First-principles data

DFT (LDA) gives fluorite-type CoSi2 (Fm-3m) (+1.6% biaxial strain in the (110) plane) (remark: without LO-TO splitting) a highest-frequency Γ mode without LO–TO splitting of 344 cm^-1. SevenNet-l3i5 (machine-learned potential) predicts that Sr2H2ClBr (#99) (remark: without LO-TO splitting) has a highest-frequency Γ mode without LO–TO splitting of 1063 cm^-1. DFT-r2SCAN predicts that TaNb2VO10 (#38) (remark: without LO-TO splitting) has a highest-frequency Γ mode without LO–TO splitting of 996 cm^-1. PET-OMat-S (machine-learned potential) predicts that ScTaGe2Te2 (#99) (remark: without LO-TO splitting) has a highest-frequency Γ mode without LO–TO splitting of 244 cm^-1. PET-OMat-S (machine-learned potential) gives ZrWC2 (#187) ((0001) plane strained biaxially by -1%) (remark: without LO-TO splitting) a highest-frequency Γ mode without LO–TO splitting of 699 cm^-1. Stillinger-Weber (force field) gives CdZnSeTe (P3m1) (remark: without LO-TO splitting) a highest-frequency Γ mode without LO–TO splitting of 301 cm^-1. PET-MAD-S 1.6 (machine-learned potential) predicts that TaNbMoP3 (#38) (remark: without LO-TO splitting) has a highest-frequency Γ mode without LO–TO splitting of 412 cm^-1. SevenNet-l3i5 (machine-learned potential) predicts that PbGeO2 (#36) (remark: without LO-TO splitting) has a highest-frequency Γ mode without LO–TO splitting of 522 cm^-1. When CdTe (F-43m) is measured, the highest zone-centre phonon is 141 cm⁻¹ (Raman scattering). DFT-PBEsol gives wurtzite cadmium telluride (#186) (remark: without LO-TO splitting) a highest-frequency Γ mode without LO–TO splitting of 145 cm^-1. DFT-PBE gives SrZrO3 (strontium zirconate) (#160) (at the lattice parameters of SrTiO3) (remark: without LO-TO splitting) a highest-frequency Γ mode without LO–TO splitting of 782 cm^-1. In the lab, Si0.5Ge0.5 (diamond-type random alloy, Fd-3m) shows a highest zone-centre phonon of 490 cm⁻¹ (film, 300 K, Raman scattering). rev-vdW-DF2 predicts that zinc blende Si0.5Ge0.5 (#216) (remark: without LO-TO splitting) has a highest-frequency Γ mode without LO–TO splitting of 400 cm^-1. rigid-ion Morse (force field) predicts that ordered Sn0.5Si0.5O2 (#30) (remark: doubtful: it relaxed to a cell whose proportions differ from the given one's by over 8%; without LO-TO splitting) has a highest-frequency Γ mode without LO–TO splitting of 957 cm^-1.